DFT results

crystal; functional; volume [Å³ per atom]; experimental value
L12 lanthanum tristannide; r2SCAN+rVV10; 27.2; volume 27.17 Å³/atom (diffraction)